Simulation summary

| Formula | Symmetry | experimental value | Method | Result |
|---|---|---|---|---|
| tungsten(IV) sulfide (WS2) | P-6m2 | WS2 (tungstenite, hexagonal, P63/mmc): density 7.5 g/cm³ (283 K) | HSE06+D3 | a 3.143 Å; lattice parameter c 19.40 Å; ρ_calc 7.443 g/cc; ⟨dNN⟩ 2.391 Å; shortest W nearest-neighbour distance 2.391 Å; longest center-to-vertex distance in the W coordination polyhedron 2.391 Å |
| W2As3 | C2/m | a = 13.322, b = 3.277, c = 9.593 Å (295 K, powder XRD, on the paper's own axes) | r2SCAN | a 13.34 Å; unit-cell parameter b 3.326 Å; lattice parameter c 9.611 Å; ρ_calc 11.24 g/cc; ⟨dNN⟩ 2.519 Å; conventional unit-cell parameter β 124.8 deg |